Fe$_{2}$N (iron nitride) (P-1, No. 2) by r2SCAN meta-GGA -> volume 10.2 Å³/atom; vs lab value: Fe2N (P-31m): volume 9.75 Å³/atom (diffraction)
SiBPO$_{6}$ (Fdd2, No. 43) by r2SCAN0 -> formation energy -2.69 eV/atom
antifluorite Li2S (Fm-3m) by r2SCAN meta-GGA -> bulk modulus 42 GPa; vs lab value: bulk modulus 41 GPa
Li4O(O2) (P63mc) by r2SCAN meta-GGA -> formation energy -1.66 eV/atom
Mn$_{2}$BiSb (manganese bismuth antimonide) (P-6m2, No. 187) by r2SCAN meta-GGA -> bulk modulus 50 GPa
CuAl2-type FeGe$_{2}$, (101) slab by r2SCAN meta-GGA -> surface energy 1.04 J/m2
VTi$_{2}$TeSe$_{4}$ (P-1, No. 2) by r2SCAN+rVV10 -> volume 22.0 Å³/atom
B$_{28}$C$_{3}$ (P1, No. 1) by SCAN -> formation energy -0.04 eV/atom
Rh2GeS5 (P2/m) by r2SCAN+rVV10 -> volume 18.3 Å³/atom
NaCuHfS$_{3}$ (sodium copper hafnium sulfide) (Cmcm, No. 63) by r2SCAN meta-GGA -> net magnetic moment 0.00 μB/atom
Al$_{2}$MoO$_{5}$ (aluminum molybdenum oxide) (P2$_{1}$/c, No. 14) by PET-MAD, harmonic, on a structure that the potential relaxed and DFT didn't -> lowest optical phonon at Γ (negative if imaginary) by a learned potential 72 cm⁻¹, highest phonon at Γ without the LO shift by a learned potential 866 cm⁻¹, lowest phonon among the waves that double the cell (negative if imaginary) by a learned potential 36 cm⁻¹, most imaginary phonon (negative, or 0 if there is none) by a learned potential 0 cm⁻¹, top of the phonon spectrum by a learned potential 866 cm⁻¹, mean phonon frequency by a learned potential 438 cm⁻¹
ZrF$_{4}$ (zirconium fluoride) (Cmcm, No. 63), NSP calculation by r2SCAN+rVV10 -> formation energy -3.97 eV/atom; vs lab value: ZrF4 (monoclinic, C2/c): formation enthalpy -1911.3 kJ/mol (298 K)
RhCu$_{2}$O$_{2}$F (C2/m, No. 12) by r2SCAN meta-GGA -> density 6.37 g/cm³, energy above competing phases 62 meV/atom, cohesive energy 4.23 eV/atom
BaCo2GeO6 (P21) by r2SCAN+U (remark: the magnetic order is undecided) -> largest atomic moment 2.79 μB, magnetisation 0.28 T, lead of parallel spins over the best other order -183 meV per magnetic atom
LuCuO$_{3}$ (lutetium copper oxide) (Pnma, No. 62), (021) slab by r2SCAN+U -> surface energy 1.36 J/m2
Y3RuSb6 (R-3m) by r2SCAN+rVV10 -> formation energy -0.67 eV/atom
AuTaWTe$_{5}$ (gold tantalum tungsten telluride) (C2/m, No. 12) by r2SCAN+rVV10 -> volume 27.5 Å³/atom
Fe-Al compound Fe$_{2}$Al$_{3}$ (I4/mmm, No. 139) by r2SCAN meta-GGA -> largest atomic moment 1.23 μB, magnetisation 0.00 T, size of the spin polarisation at Fermi level 0.00 %, lead of parallel spins over the best other order -37.6 meV per magnetic atom
Sr3As4O12Cl2 (R-3) by r2SCAN+rVV10 -> bulk modulus 94 GPa
MgWMo$_{2}$Se$_{6}$ (magnesium tungsten molybdenum selenide) (P-1, No. 2) by r2SCAN+rVV10 -> formation energy -0.75 eV/atom
Mn3MoO6 (R-3) by r2SCAN meta-GGA -> calculated band gap 0.63 eV
Mn5TeCl9 (P21/c) by HSE06 hybrid DFT -> calculated band gap 0.75 eV
CuPtS$_{2}$ (copper platinum sulfide) (P-4m2, No. 115) by r2SCAN+rVV10 -> formation energy -0.39 eV/atom
YIF$_{8}$ (P2$_{1}$, No. 4) by r2SCAN+rVV10 -> formation energy -2.78 eV/atom
Cu$_{2}$MnHfS$_{4}$ (copper manganese hafnium sulfide) (Pm, No. 6) by r2SCAN+rVV10 -> largest atomic moment 4.21 μB, magnetisation 0.00 T, lead of parallel spins over the best other order -23 meV per magnetic atom
Hf-Ru-Cu compound HfRu$_{5}$Cu$_{2}$ (I4/mmm, No. 139) by r2SCAN meta-GGA -> net magnetic moment 0.55 μB/atom
Ba2NiTe3O12 (R-3m) by r2SCAN+U -> gain of a spin spiral over the lowest collinear order 0.0 meV per magnetic atom, angle from collinear of the spiral's nearest spins that turn 0.00 °, twist of the spin spiral 0 ° per nm
MgAlNbWN4 (Pmma), (001) surface by r2SCAN meta-GGA (remark: may be polar) -> surface energy 2.64 J/m2
sphalerite-type CdSe by r2SCAN+rVV10 -> calculated band gap 1.02 eV; vs lab value: band gap 1.7 eV (zincblende, 300 K)
LiGaBr$_{4}$ (lithium gallium bromide) (P2$_{1}$/c, No. 14) by r2SCAN meta-GGA -> electronic permittivity by r2SCAN 3.25
BaSrAu$_{2}$As$_{2}$ (barium strontium gold arsenide) (Pnnm, No. 58) by r2SCAN meta-GGA -> net magnetic moment 0.00 μB/atom
Zn$_{3}$CoO$_{4}$ (zinc cobalt oxide) (Pmc2$_{1}$, No. 26) by r2SCAN+U -> largest atomic moment 2.47 μB, magnetisation 0.00 T, lead of parallel spins over the best other order -29 meV per magnetic atom